First-principles data

* ordered Mg$_{0.25}$Cd$_{0.75}$S (P3m1, trigonal), -1.5% uniaxial deformation along [0001]: HSEsol computed band gap 2.52 eV
* Ti$_2$Mg$_2$SrO$_7$ (Imm2, orthorhombic), under 8 GPa pressure: r²SCAN+rVV10 computed smallest direct gap 3.166 eV
* MoZrSi$_6$ (P4/mmm, tetragonal): PBEsol+SOC net moment 0.03 μB/atom
* SnCs$_2$Br$_4$I$_2$ (I4/mmm, tetragonal): GGA-PBEsol shear modulus (Hill average) 5.59 GPa, Young's modulus (Hill average) 14.33 GPa, elastic constant C11 18.58 GPa, elastic constant C12 5.50 GPa, elastic constant C13 9.01 GPa, elastic constant C33 14.54 GPa
* ZnHg$_2$SnTe$_4$ (P$\bar{4}$m2, tetragonal): DFT-LDA (remark: without LO-TO splitting) top optical phonon 175 cm-1
* VSnS$_3$Se (P3m1, trigonal): rVV10 energy of formation -0.57 eV/atom
* Ga$_3$NO$_3$ (R$\bar{3}$m, rhombohedral): DFT-LDA (remark: doubtful: it includes the strain energy of another functional's geometry) energy of formation -1.83 eV/atom
* In2GaAsSb2 (P3m1): r²SCAN+SOC energy of formation -0.27 eV/atom
* L10 PtFe: r²SCAN+rVV10 volume 13.7 Å³/atom; vs lab value: volume 13.70 Å³/atom (diffraction)
* Sn3GeSi (R3m): MS-B86bl energy of formation 0.11 eV/atom
* GaPS2Se2 (C2), on the lattice of InPS2Se2: r2SCAN meta-GGA (remark: without LO-TO splitting) top optical phonon 516 cm-1
* NiPdV (P$\bar{6}$m2, hexagonal): r²SCAN+rVV10 energy of formation -0.12 eV/atom
* Ni$_2$B (I4/mcm, tetragonal), +1% (001) biaxial strain: r2SCAN meta-GGA volume 8.6 Å³/atom; vs lab value: unstrained Ni2B (I4/mcm): volume 8.82 Å³/atom (diffraction)
* Tl$_3$Ag$_3$Te$_5$Se (Cm, monoclinic): DFT-LDA density of states within about 0.4 eV of the Fermi level 0.633 states/eV per atom
* ordered Sc$_{0.5}$Al$_{0.5}$N (P2/m, monoclinic): DD-r²SCANH computed band gap 2.00 eV
* 3R graphite (C): SCAN+rVV10 computed band gap 0.00 eV; vs lab value: C (diamond, Fd-3m): band gap 5.45 eV (undoped)